Calculations on an Au dopant on a Pd site in tetragonal MgPtPd$_2$ (space group P4/mmm, no. 123) (1-in-16 replacement) with DFT-HSE06 yield a N(E) within ~0.4 eV of E$_F$ of 0.573 states/eV per atom.

With DFT-PBEsol, we obtain for a Sn dopant on an Al site (site 3 of 6) in trigonal RuCu$_3$Al$_6$ (space group P3m1, no. 156) (1-in-24 replacement) a N(E) within ~0.4 eV of E$_F$ of 0.213 states/eV per atom.

With DFT-r2SCAN, we obtain for the (100) surface of AgCuSn (space group I4/mmm) (8.2 Å film) a work function of 4.39 eV.

Calculations on monoclinic CdZn$_3$STe$_3$ (space group Cm, no. 8) with DFT-HSE06 yield a theoretical band gap of 1.63 eV.

Calculations on tetragonal Ta$_2$Co$_{12}$AlGa (space group I4/mmm, no. 139) with DFT-PBEsol yield an E$_{form}$ of -0.20 eV per atom.

Measurements on Mn3Si2Te6 (P-31c) find an ordered moment of 4.55 μB (for Mn, neutron diffraction). With DFT-HSE06, we obtain for trigonal manganese silicon telluride (space group P$\bar{3}$1c, no. 163) (remark: not the ground state) a theoretical largest energy gap near the Fermi level of 0.849 eV, a theoretical HOMO-LUMO energy gap ΔE$_{HL}$ of 0.849 eV and a maximum local spin moment of 4.694 μB.

With r²SCAN+D3(BJ)-ATM, we obtain for orthorhombic Ag$_2$GeSSe$_2$ (100) (space group Cmc2$_1$, no. 36) (t$_{film}$ = 12.1 Å) an ionisation energy of 5.63 eV.

Calculations on tetragonal Ni$_4$Au$_3$ (100) (space group I4/mmm, no. 139) (t$_{film}$ = 4.1 Å) with DFT-r2SCAN yield a work function of 4.59 eV.

With DFT-r2SCAN, we obtain for Sb substituting for Pd (11-fold site) in Pd2Ge (space group P31m) (1 in 18) a N(E) within ~0.4 eV of E$_F$ of 0.253 states/eV per atom.

Calculations on a Co dopant on a Ni site in tetragonal PtNiCu$_2$ (space group I4/mmm, no. 139) (1-in-8 replacement) with DFT-PBEsol yield an energy of substitution of 0.36 eV.

With PBEsol+SOC, we obtain for a neutral missing Ga atom (site 2 of 3) in rhombohedral ordered Ga$_{0.75}$Al$_{0.25}$N (space group R3m, no. 160) (supercell size: 32 atoms) a total magnetization of the cell of 1 μB, a maximum local spin moment of 0.478 μB and a largest single-atom μ$_{orb}$ (magnitude) of 0.000 μB.

With DFT-PBEsol, we obtain for orthorhombic ordered EuSe$_{1.5}$S$_{0.5}$ (space group Imm2, no. 44) a N(E) within ~0.4 eV of E$_F$ of 1.639 states/eV per atom, a spin polarization near E$_F$ of 87.26 %, a maximum local spin moment of 6.280 μB and a formation energy referenced to the Immm phases of EuSe$_2$ and EuS$_2$ of 21.65 meV per atom.

Calculations on tetragonal Pd$_3$NiCu$_2$ (space group P4/mmm, no. 123) with PBEsol+DMFT yield a largest screened d-shell local moment in the paramagnetic phase of 0.897 μB and a largest instantaneous d-shell moment m$_{inst}$ of 1.060 μB.

With PET-OMat-S (machine-learned potential), we obtain for tetragonal VPtGa (space group I4mm, no. 107) a V/N of 14.5 Å3/atom.

Calculations on neutral antisite Au on the Mg sublattice in tetragonal Mg$_4$AuCu (space group I422, no. 97) (supercell size: 48 atoms) with optB88-vdW yield a N(E) within ~0.4 eV of E$_F$ of 0.360 states/eV per atom.

With DFT-HSE06, we obtain for a Hg dopant on an Al site in monoclinic Sr$_3$Al$_2$Ge$_4$ (space group C2/m, no. 12) (1-in-6 replacement) (remark: doubtful: it includes the strain energy of another functional's geometry) an energy of substitution of 0.68 eV.

With HSEsol, we obtain for LaPd4P2 (space group P42/mnm) a N(E) within ~0.4 eV of E$_F$ of 0.407 states/eV per atom.

Calculations on tetragonal TiMnTe$_8$ (space group P422, no. 89) with rev-vdW-DF2 yield a total magnetic moment per atom of 0.23 Bohr magnetons per atom.

Calculations on triclinic Na$_2$ZrGe$_2$SO$_6$ (space group P1, no. 1) (dopants on mutually distant sites) with DFT-HSE06 yield a theoretical largest energy gap near the Fermi level of 4.724 eV and a theoretical HOMO-LUMO energy gap ΔE$_{HL}$ of 4.724 eV.

Calculations on rhombohedral Ca$_4$S$_3$ (10$\bar{1}$1) (space group R$\bar{3}$m, no. 166) (t$_{film}$ = 10.2 Å) with DFT-r2SCAN yield an average nearest-neighbor distance of 2.699 Å, a slab thickness between the outermost nuclei of 9.765 Å and a minimum interatomic distance of 2.565 Å.

Calculations on an As dopant on an O site (site 1 of 2) in tetragonal strontium aluminum niobate (space group I4/m, no. 87) (1-in-24 replacement) with AM05 yield a total magnetization of the cell of 1.002 μB and a maximum local spin moment of 0.321 μB.

Calculations on rhombohedral GST124 (space group R3m, no. 160) with DFT (LDA) yield a theoretical largest energy gap near the Fermi level of 0.304 eV and a theoretical HOMO-LUMO energy gap ΔE$_{HL}$ of 0.304 eV.

Calculations on orthorhombic CsCuS (100) (space group Cmcm, no. 63) (t$_{film}$ = 5.3 Å) with optPBE-vdW yield an electron affinity of 1.48 eV.

With DFT-r2SCAN, we obtain for triclinic SrAu$_2$Sn$_2$ (space group P$\bar{1}$, no. 2) a N(E) within ~0.4 eV of E$_F$ of 0.374 states/eV per atom.

Calculations on tetragonal Y$_2$NiIn (space group P4/mmm, no. 123) with DFT-HSE06 (remark: doubtful: it includes the strain energy of another functional's geometry) yield an E$_{form}$ of -0.50 eV per atom.

Calculations on a Br dopant on a F site in monoclinic RbCl$_2$F (space group Cm, no. 8) (1-in-9 replacement) with vdW-DF-C09 yield a theoretical largest energy gap near the Fermi level of 2.424 eV and a theoretical HOMO-LUMO energy gap ΔE$_{HL}$ of 2.424 eV.

Calculations on orthorhombic CsC (010) (space group Pnma, no. 62) (t$_{film}$ = 7.4 Å) with PET-MAD-S 1.6+D3(BJ) (machine-learned potential) (remark: doubtful: the cells may differ in a second way, such as a distortion that only some of them made, so their differences needn't come from the stated change) yield a surface energy γ of 0.31 J/m^2.

Calculations on a neutral missing Se atom (site 2 of 4) in orthorhombic TaNb$_2$WSe$_8$ (space group Imm2, no. 44) (relative to the pure elements, supercell of 24 atoms) with HSE06+D3(BJ) (remark: doubtful: it includes the strain energy of another functional's geometry) yield an E$_f$ of 2.68 eV.

Calculations on the (100) surface of Pt7Sn3 (space group C2/m) (7.6 Å film) with DFT-r2SCAN yield a surface energy γ of 0.99 J/m^2.

With DFT-HSE06, we obtain for the (100) surface of WSi2C3 (space group I-4m2) (7.8 Å film) a N(E) within ~0.2 eV of E$_F$ of 0.115 states/eV per atom.

With DFT-PBEsol, we obtain for a neutral Pd vacancy (next to 6 Ni, 2 Pd and 4 Sn) in Pd3Ni3Sn2 (space group Pmmm) (32-atom cell) a N(E) within ~0.4 eV of E$_F$ of 0.730 states/eV per atom.

With DFT-r2SCAN, we obtain for tetragonal AuAg$_8$ (100) (space group I4/mmm, no. 139) (t$_{film}$ = 17.2 Å) a N(E) within ~0.2 eV of E$_F$ of 0.318 states/eV per atom.